Computed values

With DFT-PBEsol, we obtain for the thallium zirconium fluoride Tl2ZrF6 [P-3m1] (+2% (0001) biaxial strain) a volume of 17.6 Å³/atom.

Calculations on ordered Hf0.25Ti0.25Zr0.5S1.5Se0.5 [Cm] with MACE-MPA-0+D3(BJ) (machine-learned potential) yield a volume of 21.8 Å³/atom.

With DFT-HSE06, we obtain for the calcium yttrium sulfide Ca2YS3 [P-3m1] (-3% [0001] uniaxial strain) a volume of 21.8 Å³/atom.

With MACE-MPA-0 (machine-learned potential), we obtain for Ba2Zn2As2O [I4/mmm] a volume of 23.6 Å³/atom.

Calculations on α-quartz SiO2 [P3221] (-1% biaxial strain in the (0001) plane) with SCAN+rVV10 yield a volume of 12.1 Å³/atom. In the lab, unstrained SiO2 (P3221) shows a volume of 12.56 Å³/atom (diffraction).

Calculations on Ag2BiSbSe4 [P2/m] with rev-vdW-DF2 yield a volume of 24.9 Å³/atom.

Calculations on wurtzite boron monoarsenide [P63mc] (+1% (10-10) biaxial strain) with DFT-PBEsol yield a volume of 13.9 Å³/atom. Measurements on unstrained BAs (F-43m) find a volume of 13.63 Å³/atom (diffraction).

Calculations on PtPd2Cu [Cmmm] with DFT-PBEsol yield a volume of 14.0 Å³/atom.

Calculations on Nb2Mo3 intermetallic [I4/mmm] with N12 yield a volume of 16.2 Å³/atom.

Calculations on BAl3P3Sb [P3m1] with DFT-HSE06 yield a volume of 20.2 Å³/atom.

Calculations on MgLa2VO6 [R-3] with DFT-HSE06 yield a volume of 11.8 Å³/atom.

With DFT-PBEsol, we obtain for Au2AgZn intermetallic [C2/m] a volume of 16.2 Å³/atom.

Calculations on the lead tin sulfide Pb3SnS4 [Amm2] (+0.8% (001) biaxial strain) with r2SCAN+rVV10 yield a volume of 25.6 Å³/atom.

With rVV10, we obtain for ordered GaTe0.5S0.5 [P63mc] (1 GPa) a volume of 26.2 Å³/atom.

With rev-vdW-DF2, we obtain for the sodium lanthanum hafnium oxide NaLaHf2O6 [R3] a volume of 13.3 Å³/atom.

Calculations on the niobium iridium silicide NbIr3Si4 [R3] with DFT-PBEsol yield a volume of 14.0 Å³/atom.

Calculations on the tantalum niobium antimonide TaNb2Sb3 [Imm2] with HSEsol yield a volume of 20.4 Å³/atom.

Calculations on the calcium gallium aluminum selenide CaGaAlSe4 [Cmcm] with r2SCAN+rVV10 yield a volume of 26.0 Å³/atom.

With optPBE-vdW, we obtain for La3Se2SF3 [R32] a volume of 21.3 Å³/atom.

Calculations on the zirconium titanium molybdenum nitride ZrTi4MoN6 [P3m1] with HSE12 yield a volume of 9.7 Å³/atom.

With DFT-HSE06, we obtain for ordered Hf0.5Zr0.5RuSb [P-4m2] (+2.4% [110] uniaxial strain) a volume of 20.8 Å³/atom.

Calculations on the strontium indium phosphide SrIn2P2 [R-3m] with DFT-PBEsol yield a volume of 25.8 Å³/atom. When SrIn2P2 (P63/mmc) is measured, the volume is 25.86 Å³/atom (90 K, diffraction).

Calculations on Cd3Sn3S2Se4 [P-3m1] with DFT-r2SCAN yield a volume of 24.1 Å³/atom.

Calculations on GdSiO [C2/m] (+2% [11-20] uniaxial strain) with MACE-MPA-0 (machine-learned potential) yield a volume of 17.9 Å³/atom.